Calculated properties

In3ScB2N6 (Cm) / BLYP / conduction-band effective mass 0.22 m_0
Ca5As3H (P6_3/mcm), +2% equibiaxial strain in (0001), other strain components zero / DFT-PBEsol / harmonic mean of the directional hole effective masses 0.191 m_0 / total energy per atom referenced to zero strain 8.121 meV atom⁻¹ / mean in-plane stress σ_∥ (positive = tensile) 2.898 GPa
GeSi2 (C2/m), (001) in-plane biaxial strain of +3% / hybrid DFT (HSE06) / calculated E_gap 0.7 eV
Ni3Zn (Pm-3m) / r²SCAN+rVV10 / magnetic moment 0.4 μ_B/atom
Cu3Mg3As4 (P-43m) / AM05 / density of states within about 0.2 eV of the Fermi energy 0.502 states/eV per atom
BiInF4 (Cmmm) / DFT (r2SCAN) (remark: doubtful) / harmonic mean of the directional hole effective masses 0.943 m_0
MgGeV2O8 (Amm2) / DFT-PBEsol (remark: doubtful: it includes the strain energy of another functional's geometry) / ΔE_f -2.1 eV atom⁻¹
Bi2Mg2Ca (P-3m1), +3% strain along [0001], no Poisson relaxation / DFT (r2SCAN) / average nearest-neighbor distance 3.011 Å / minimum first-shell coordination distance d_min of Ca 3.364 Å / longest center-to-vertex distance in the Ca coordination polyhedron 3.364 Å
V2PBr (Amm2), pressure: 10 GPa / DFT (r2SCAN) / density of states within about 0.4 eV of the Fermi energy 0.549 states/eV per atom / largest single-site spin moment (m_max) 1.637 μ_B
Cu3Co5 (Fmm2) / DFT (LDA) / density of states within about 0.2 eV of the Fermi energy 1.035 states/eV per atom / degree of spin polarisation around E_F -65.45 % / largest single-site spin moment (m_max) 1.488 μ_B
ScGa5N6 (Cm) / GFN1-xTB (tight binding) / modulus of rigidity (Hill average) 39.60 GPa / modulus of elasticity (Hill average) 105.3 GPa / ν_VRH 0.329 / polycrystalline P-wave velocity 5.387 km/s / polycrystalline transverse sound velocity 2.719 km/s / Debye temperature from elastic wave velocities 392.8 K
TiHfAs2Br2, 2D sheet, both in-plane lattice constants changed by +2% / LAK (remark: doubtful) / electron affinity 3.8 eV
Li4NCl (R-3m), -3% biaxial strain in the (0001) plane / DFT (LDA) / calculated E_gap 1.5 eV
WCa3O6 (R-3), pressure: 8 GPa / SevenNet-l3i5 (machine-learned potential) / volume per atom 14 A^3/atom [lab value: WCa3O6 (P21/c) at ambient pressure: volume 12.91 Å³/atom (diffraction)]
Bi3Ba4 (I-43d) / vdW-DF-C09 (remark: doubtful: the average over energy may be far from the value at the Fermi level itself, and can even change the other way) / density of states within about 0.4 eV of the Fermi energy 0.604 states/eV per atom
SnVS4 (P-3m1), uniaxial strain ε = +1% along [1-100] / DFT (LDA) / volume per atom 19 A^3/atom